[DFT-LDA] Ti2MnTe6 (space group C2/m), sheet, 1 layer: computed band gap = 0.0 eV
[DFT (PBEsol)] Ta4Ir (space group I4/m), (110) surface, 10.1 Å film: computed band gap = 0.0 eV
[hybrid DFT (HSE06)] Mg₃Ir₂Ag intermetallic (space group P4/mmm, #123), (110) slab, 11.2 Å thick layer: computed band gap = 0.0 eV
[HISS] RuCuAl4, (100) film, about 12 Å thick, with In for the outermost Al: computed band gap = 0.0 eV
[hybrid DFT (HSE06)] kotulskite (PdTe) (space group P63/mmc): computed band gap = 0.0 eV; vs experimental value: band gap 0 eV (a metal, no gap)
[r2SCAN+SOC] Ir₂ZnAl intermetallic (space group Fm-3m, #225): computed band gap = 0.0 eV
[DFT (PBEsol)] Ca₂CdSbBi(100) slab (space group Cmc2₁, #36), 9.3 Å thick layer: computed band gap = 0.4 eV
[HSEsol] Nb6Si3S3Te2Se (space group P31m): computed band gap = 0.0 eV
[r2SCAN+D3(BJ)] ordered GaSe₀.₅S₀.₅ (space group R3m, #160): computed band gap = 1.7 eV
[DFT (PBEsol)] AgBO2 (space group I-42d), (110) surface, 11.5 Å film: computed band gap = 1.4 eV
[r2SCAN+D3(BJ)-ATM] barium gallium germanide BaGa₂Ge₂ (space group I4/mmm, #139), (100) slab, 4.5 Å thick layer: computed band gap = 0.0 eV
[DFT-LDA] hexagonal hafnium diboride: computed band gap = 0.0 eV; vs experimental value: band gap 0 eV (a metal, no gap)
[vdW-DF3-opt2] zirconium zinc silicide Zr₂ZnSi (space group Amm2, #38), (010) slab, 9.5 Å thick layer: computed band gap = 0.0 eV
[PBEsol+DMFT] Fe₅NiAl₆ intermetallic (space group Cmmm, #65), (010) slab, 6.0 Å thick layer: computed band gap = 0.0 eV
[hybrid DFT (HSE06)] magnesium niobium arsenide Mg₂NbAs₃ (space group Cmc2₁, #36): computed band gap = 0.0 eV
[hybrid DFT (HSE06)] TiNiCuAl, (110) film, about 8 Å thick, with Ir for the outermost Al: computed band gap = 0.0 eV
[sX-LDA] silver aluminum gallium sulfide Ag₄AlGa₃S₈ (space group C2, #5): computed band gap = 2.3 eV
[hybrid DFT (HSE06)] thulium platinum antimonide TmPtSb (space group F-43m, #216): computed band gap = 0.0 eV
[hybrid DFT (HSE06)] cesium thallium chloride Cs₂Tl₃Cl₅ (space group C2/m, #12): computed band gap = 4.0 eV
[HSE03] SbAt₃ (space group R-3, #148), 2D form, thickness 1 layer: computed band gap = 2.1 eV
[hybrid DFT (HSE06)] zinc selenide (space group C222, #21): computed band gap = 1.7 eV; vs experimental value: ZnSe (F-43m): band gap 2.82 eV
[DFT (PBEsol)] manganese gallium germanide Mn₂GaGe (space group I4mm, #107), (100) slab, 5.4 Å thick layer (remark: doubtful): computed band gap = 0.0 eV
[r2SCAN+D3(BJ)] zirconium diselenide (space group P6₃mc, #186), 2D form, number of layers: 2: computed band gap = 0.8 eV; vs experimental value: ZrSe2 (P-3m1): band gap 1.1 eV (film, doped, 1 layer, 300 K, ARPES)
[DFT (PBEsol)] hafnium nickel aluminum antimonide Hf₂Ni₂AlSb (space group I-42d, #122): computed band gap = 0.5 eV